Calculated properties

OFR2 run on tetragonal Zn3BeTe4 (space group I-42m, #121) finished: volume per atom = 26 Å3/atom
optB88-vdW run on rhombohedral InScS2 (space group R-3m, #166) finished: average electron effective mass = 0.96 m_0
PET-OMat-S (machine-learned potential) run on Ga3AlPBi3 (space group Amm2) finished: frequency of the lowest Γ-point optical mode (negative values denote imaginary frequencies) = 21.46 cm^-1
DFT (r2SCAN) run on ScInZr2N4 (space group Cmmm) finished: lattice constant a = 6.451 Å, lattice parameter b = 9.235 Å, cell parameter along the c axis = 3.239 Å, crystal density = 6.853 g/cm³, mean nearest-neighbor separation = 2.279 Å
DFT (LDA) run on HfFe4Au (space group F-43m) finished: magnetic moment per atom = 1.0 μB per atom
rigid-ion Morse (force field) run on titanium dioxide(B) (space group C2/m, #12), +0.5% uniaxial strain along [001] (remark: doubtful: it relaxed to a cell whose proportions differ from the given one's by over 8%) finished: energy relative to the unstrained structure = 0.097 meV atom⁻¹, σ_uniaxial (tensile > 0) = 0.420 GPa
MGGAC run on CaClI (space group C2/m), -1.5% uniaxial strain along [001] finished: theoretical energy gap = 5.2 eV
DFT (r2SCAN) run on pyrite-type tin dioxide (space group Pa-3, #205), +2.25% shear strain between [110] and [001] (remark: without LO-TO splitting) finished: highest optical phonon frequency at Γ = 658 cm^-1 [experiment: unstrained SnO2 (rutile, P42/mnm): highest zone-centre phonon 776 cm⁻¹ (B2g Raman)]
DFT (r2SCAN) run on tetragonal ZrLaAs (space group P4/nmm, #129) finished: ρ0 × λ (∥ c) = 35.19 10⁻¹⁶ Ω m²
OFR2 run on rhombohedral Cu3InO2 (space group R-3m, #166), at 15 GPa finished: mean density of states in a window of roughly ±0.2 eV centred on EF = 0.156 states/eV per atom
hybrid DFT (HSE06) run on orthorhombic Co3WMo2V3Ti3 (space group Imm2, #44) finished: E_form = 0.0 eV/atom
PET-MAD-S 1.6 (machine-learned potential) run on orthorhombic PdPtRuNb (space group Pmmm, #47) finished: shear modulus (VRH average) = 114.2 GPa, Hill-averaged Young's modulus = 291.0 GPa, Poisson's ratio (Hill) = 0.274, longitudinal sound speed in the polycrystalline material = 5.185 km s⁻¹, shear sound speed (polycrystalline) = 2.891 km s⁻¹, θD^el = 388.1 K
r²SCAN0 run on tetragonal SiGe9 (space group I-4m2, #119), +0.8% uniaxial strain along [110] finished: theoretical Eg^dir = 1.617 eV, energy relative to the unstrained structure = 0.542 meV atom⁻¹, σ_uniaxial (tensile > 0) = 0.972 GPa
r²SCAN-L run on hexagonal InScSe2 (space group P63/mmc, #194), +2% biaxial strain in the (0001) plane finished: energy relative to the unstrained structure = 4.312 meV atom⁻¹, average in-plane normal stress (+ tensile, − compressive) = 1.757 GPa
PET-OMAD-S (machine-learned potential) run on rhombohedral Hg4CdS4Se (space group R3m, #160) finished: frequency of the lowest Γ-point optical mode (negative values denote imaginary frequencies) = 17.54 cm^-1
PET-OMAD-S (machine-learned potential) run on tetragonal AlIn2NAs2 (space group I-4m2, #119) finished: C44 = 44.26 GPa, Poisson's ratio (Hill) = 0.297, Vickers hardness predicted by an empirical model = 5.468 GPa, longitudinal sound speed in the polycrystalline material = 4.838 km s⁻¹, shear sound speed (polycrystalline) = 2.598 km s⁻¹, θD^el = 309.7 K
DFT (r2SCAN) run on monoclinic SnAuPd4 (space group C2/m, #12), +1.5% uniaxial strain along [001], other dimensions held finished: mean nearest-neighbor separation = 2.791 Å, shortest center-to-vertex distance in the Au coordination polyhedron = 2.814 Å, longest center-to-vertex distance in the Au coordination polyhedron = 2.950 Å
DFT-PBEsol run on rhombohedral Lu4Ba3O9 (space group R3, #146), -2.4% biaxial strain in the (10-10) plane finished: volume per atom = 15 Å3/atom [experiment: unstrained Lu4Ba3O9 (R3): volume 16.24 Å³/atom (diffraction)]
PET-OMat-S (machine-learned potential) run on NiCuAl (space group Cmcm), +2.4% biaxial strain in the (010) plane (remark: without LO-TO splitting) finished: highest optical phonon frequency at Γ = 327 cm^-1
DFT-PBEsol run on Co7Ge (space group Fm-3m) (remark: without LO-TO splitting) finished: highest optical phonon frequency at Γ = 293 cm^-1
RPA@PBEsol run on D03 GaFe3 (space group Fm-3m, #225) (remark: doubtful: it includes the strain energy of another functional's geometry) finished: E_form = -0.1 eV/atom
DFT-PBEsol run on inverse perovskite PbSr3O, +2% biaxial strain in the (110) plane, other dimensions held (remark: without LO-TO splitting) finished: highest optical phonon frequency at Γ = 227 cm^-1
DFT-PBEsol run on rhombohedral BiGaMg2O6 (space group R3, #146), -3% biaxial strain in the (10-10) plane finished: static εr = 13
DFT-PBEsol run on Mg2PtPd (space group Cmmm) finished: theoretical energy gap = 0.0 eV